HfNbC2 (space group #166), +3% biaxial strain in the (11-20) plane by DFT (LDA) => volume 11.9 Å³ per atom
Zr3InN (space group #221) by SCAN => volume 18.2 Å³ per atom
RuPSe (space group #14), at 9 GPa by DFT-r2SCAN => volume 15.6 Å³ per atom
CuAu-ordered CuInS2 (space group P-4m2) by DFT-PBEsol => volume 20.8 Å³ per atom [expt.: CuInS2 (I-42d): volume 21.22 Å³/atom (diffraction)]
CaSn2As (space group #123) by DFT-PBEsol => volume 24.0 Å³ per atom
Sn5Si3 (space group #215) by SOGGA => volume 28.4 Å³ per atom
Ba2Sb (space group I4/mmm), -1.5% uniaxial strain along [110] by PET-OMat-S (machine-learned potential) => volume 43.9 Å³ per atom
MgCd2HgS4 (space group #156) by HISS+SOC => volume 24.5 Å³ per atom
Mg2CdZnO4 (space group #115), +3% biaxial strain in the (001) plane by DFT-r2SCAN => volume 13.0 Å³ per atom
Ca2In2S5 (space group #164) by DFT (LDA) => volume 23.7 Å³ per atom
TiAg3 (space group #194) by PET-OMat-S (machine-learned potential) => volume 17.6 Å³ per atom
Zr2Pd2LiAg (space group #38) by BEEF-vdW => volume 18.2 Å³ per atom
W2TiS5Te (space group Cm) by GFN1-xTB (tight binding) => volume 17.3 Å³ per atom
TlSiTe3 (space group #12) by DFT (LDA) => volume 30.6 Å³ per atom
Ta3GeC (space group Cmcm) by DFT-HSE06 => volume 14.5 Å³ per atom
In2Te (space group #63), -2% biaxial strain in the (100) plane by PET-OMAD-S (machine-learned potential) => volume 28.4 Å³ per atom
HfScCo (space group #46) by DFT-PBEsol => volume 17.5 Å³ per atom
ZnIn2GeO6 (space group #148) by SCAN+rVV10 => volume 11.0 Å³ per atom
Sr2CuO3 (space group #71), +1% uniaxial strain along [001] by r²SCAN+rVV10 => volume 14.4 Å³ per atom [expt.: unstrained Sr2CuO3 (Immm): volume 14.54 Å³/atom (diffraction)]
AgH (space group #194) by HISS => volume 10.6 Å³ per atom
AuAsTe4 (space group #12) by SCAN+rVV10 => volume 25.8 Å³ per atom
CdZnSSe (space group #186) by DFT (LDA) => volume 22.6 Å³ per atom
Si3Ge (space group #225) by DFT-PBEsol => volume 15.4 Å³ per atom
LiIn2SbTe2 (space group #119), -0.75% biaxial strain in the (110) plane by PET-OMAD-S (machine-learned potential) => volume 32.9 Å³ per atom